First-principles data

crystal & symmetry & expt. & method & result \\
\hline
tetragonal Au$_{2}$CaPtSi & P4/nmm & - & r²SCAN & formation enthalpy -0.68 eV/atom \\
rhombohedral CrF$_{6}$V & R-3 & - & r²SCAN+rVV10 & formation enthalpy -3.22 eV/atom \\
rhombohedral Cl$_{3}$GeK & R-3 & - & HSE06 & calculated E$_{gap}$ 4.61 eV \\
ZnIn2S4 & C2/c & - & PBE & formation enthalpy -0.60 eV/atom \\
hexagonal AsMnNi & P6$_{3}$mc & - & r²SCAN & calculated E$_{gap}$ 0.00 eV \\
defect chalcopyrite Ga$_{2}$Se$_{4}$Zn & I-4 & band gap 2.2 eV (defect chalcopyrite, 298 K, approximate) & HSEsol & calculated E$_{gap}$ 2.50 eV \\
Sr2CoGa2O7 & P-421m & - & HSE06 & net spin moment 0.00 μB per atom \\
monoclinic F$_{6}$ScTl$_{3}$ & P2$_{1}$/c & - & r²SCAN & formation enthalpy -2.87 eV/atom \\
Ba2ZnUO6 (barium zinc uranium oxide) & Fm-3m, No. 225 & - & r²SCAN+U & formation enthalpy -3.02 eV/atom \\
cubic AuK$_{3}$O & Pm-3m & - & rev-vdW-DF2 & net spin moment 0.00 μB per atom \\
Ra2AcNbO6 & R3 & - & r²SCANh & calculated E$_{g}$ (direct) 4.81 eV; density 8.06 g/cc; decomposition energy ΔE$_{d}$ (compound minus competing phases) 98 meV/atom \\
K2B12H12 & Fm-3 & - & r²SCAN & electronic part of the relative permittivity at the r²SCAN level 2.56 \\
trigonal Ag$_{3}$Cr$_{2}$F$_{12}$ & P-3 & - & r²SCAN+U & density 3.13 g/cc; decomposition energy ΔE$_{d}$ (compound minus competing phases) 40 meV/atom \\
NaLi4F5 & I4/m & - & HSE06 & calculated E$_{g}$ (direct) 10.44 eV; density 2.67 g/cc; decomposition energy ΔE$_{d}$ (compound minus competing phases) 40 meV/atom \\
rhombohedral LuNaS$_{2}$ & R-3m & - & r²SCAN+rVV10 & density 5.12 g/cc; decomposition energy ΔE$_{d}$ (compound minus competing phases) -182 meV/atom; cohesive energy E$_{c}$ 5.09 eV/atom \\
MgAlSiN3 & P21 & - & PBEsol, at 300 K with vibrations & atomic volume at 300 K with phonon contributions (PBEsol) 10.70 Å^3/atom \\
cubic GeLi$_{2}$Rh & F-43m & - & PBE & formation enthalpy -0.51 eV/atom \\
rhombohedral O$_{3}$Y$_{2}$ & R-3c & O3Y2 (Ia-3): formation enthalpy -1906.7 kJ/mol & PBE & formation enthalpy -3.52 eV/atom \\
tetragonal CoLiSe & P4/nmm & - & r²SCAN+rVV10 & density 5.42 g/cc; cohesive energy E$_{c}$ 3.70 eV/atom \\
triclinic O$_{8}$PbZr$_{3}$ & P1 & - & r²SCAN & bulk elastic modulus 141 GPa \\
trigonal Ba$_{2}$Ir$_{2}$Na$_{2}$O$_{9}$ & P-3m1 & - & r²SCAN & net spin moment 0.00 μB per atom \\
trirutile-type LiMoNbO$_{6}$ & - & - & r²SCAN & formation enthalpy -2.48 eV/atom \\
Li8Sb2O8(O2) & Pc & - & HSE06 & calculated E$_{g}$ (direct) 3.75 eV \\
tetragonal CN$_{2}$Zn & I-4m2 & CN2Zn (I-42d): volume 13.16 Å³/atom (293 K, diffraction) & r²SCAN+D4 & volume per atom 12.8 Å^3/atom \\